Simulation summary

[rev-vdW-DF2] ordered Hf0.4Zr0.2Ti0.4N [No. 8], biaxially strained by +1.2% in the (010) plane: density of states within about 0.2 eV of the Fermi level = 0.404 states/eV per atom
[rev-vdW-DF2] HfWC [No. 156]: density of states within about 0.2 eV of the Fermi level = 0.311 states/eV per atom, mean Fermi velocity = 2.242 10⁵ m/s
[DFT (PBEsol)] PbZrO3 [Pnma], +2% uniaxial strain along [010]: longest distance from Zr to its first shell of neighbours = 2.131 Å, mean transverse strain = -0.633 %
[HSE06@PBE] ordered Sn0.25Ge0.25Si0.5O2 [No. 1], uniaxial strain ∥ [001]: +0.8%: calculated smallest direct gap = 4.785 eV
[rSCAN] gallium monosulfide [No. 140] (remark: doubtful: so small a gap may close between the k-points): calculated band gap = 0.09 eV [observed: GaS (β): band gap 2.5 eV (indirect)]
[DFT (PBE)] Ta2V3CN4 [No. 156]: volume = 9.8 Å³ per atom
[DFT (PBE)] ordered Mg0.5Zn1.5SnSe3 [No. 157] (remark: doubtful: the gap is so narrow that the bands may be inverted): hole mass (harmonic mean over directions) = 0.415 m_e
[DFT (PBE)] AgInCuSn [No. 6]: lattice constant a = 5.735 Å, lattice constant b = 4.246 Å, lattice constant c = 6.945 Å, density = 7.981 g/cm³, mean distance to the nearest neighbour = 2.715 Å, β of the conventional cell = 94.89 °
[MACE-MPA-0+D3(BJ) (machine-learned potential)] BiInTa2Se8 [No. 3], P = 1 GPa: volume = 24.0 Å³ per atom
[PBE+D3(BJ)] WSTe [P-6m2], +1.2% biaxial strain in the (0001) plane: energy relative to the unstrained cell = 3.829 meV/atom, mean in-plane stress, positive in tension = 2.581 GPa
[WC] ordered YSc0.5In0.5N2 [No. 166]: hole mass (harmonic mean over directions) = 0.428 m_e
[DFT (r2SCAN)] cadmium gallium sulfide [No. 227], uniaxial strain ∥ [001]: -2.4%: volume = 20.2 Å³ per atom [observed: unstrained CdGa2S4 (I-4): volume 22.37 Å³/atom (diffraction)]
[DFT (PBE)] yttrium platinum bismuth [No. 216], +2% uniaxial deformation along [111], cell otherwise fixed: lowest optical phonon at the zone centre (negative if imaginary) = 98.82 cm⁻¹
[AM05] GaAl3Sb4 [Cm]: volume = 29.6 Å³ per atom
[Stillinger-Weber (force field)] Zn3S2Te [No. 119], biaxially strained by -1.5% in the (001) plane: volume = 22.6 Å³ per atom
[DFT (PBE)] SrAl2ZrO6 [R32]: mean electron mass = 1.44 electron masses
[DFT (r2SCAN)] WO3 [Pm-3m] (remark: doubtful: it includes the strain energy of another functional's geometry): energy relative to the P6/mmm structure = -2.21 meV/atom
[DFT (PBE)] TaNb3P4 [Cmmm]: energy of formation = -0.59 eV per atom
[DFT (PBEsol)] TiNbC2 [No. 227]: density of states within about 0.4 eV of the Fermi level = 0.314 states/eV per atom, energy relative to the R-3m order = 0.089 meV/atom
[DFT (PBE)] PbZnSeTe [No. 156]: density = 5.750 g/cm³, mean distance to the nearest neighbour = 2.671 Å, lattice constant a = 4.398 Å, lattice constant c = 8.262 Å, mean distance from the Pb site to its 4 nearest neighbours = 3.044 Å
[DFT (PBE)] rhombohedral barium metatitanate [No. 160], uniaxial strain ∥ [0001]: -0.5%: lattice constant a = 5.751 Å, lattice constant c = 7.061 Å, density = 5.744 g/cm³, mean distance to the nearest neighbour = 2.059 Å, shortest distance from Ba to its first shell of neighbours = 2.796 Å, longest distance from Ba to its first shell of neighbours = 2.968 Å [observed: unstrained BaTiO3 (P4mm): density 5.9 g/cm³ (single crystal, given as specific gravity); unstrained BaTiO3 (rhombohedral, R3m): a = 5.656, c = 6.951 Å (hexagonal axes)]
[DFT (PBE)] MgGeTi2O6 [R3]: energy of formation = -2.56 eV per atom
[PBE+U] Cs4Mg3CoF12 [No. 166]: volume = 16.5 Å³ per atom
[MACE-MPA-0 (machine-learned potential)] ScPb2NbO6 [No. 38], biaxially strained by -4.5% in the (100) plane: volume = 13.7 Å³ per atom
[r²SCAN+SOC] rock-salt SnS [Fm-3m]: volume = 24.4 Å³ per atom [observed: volume 24.39 Å³/atom (diffraction)]
[DFT (PBEsol)] ordered PbMgS1.75Se0.25 [No. 8], biaxially strained by -0.5% in the (100) plane: mean electron mass = 0.67 electron masses
[DFT (r2SCAN)] RuNiSi [No. 216]: volume = 13.6 Å³ per atom
[DFT (r2SCAN)] TaNbP2 [Imm2], -1.2% biaxial strain in the (010) plane (remark: without LO-TO splitting): top optical phonon = 407 cm⁻¹
[PBEsol0] Li2MoF6 [P42/mnm]: calculated band gap = 2.90 eV
[DFT (PBEsol)] CdNi2O4 [No. 227]: largest spin moment on one atom = 0.725 μB
[revPBE] wurtzite zinc telluride [No. 186]: volume = 30.3 Å³ per atom [observed: volume 27.59 Å³/atom (diffraction)]
[PET-OMat-S (machine-learned potential)] MnNi2Co [No. 156]: shear modulus (Hill average) = 88.88 GPa, Young's modulus (Hill average) = 221.6 GPa, elastic constant C11 = 296.9 GPa, elastic constant C12 = 114.1 GPa, elastic constant C13 = 52.42 GPa, elastic constant C33 = 287.1 GPa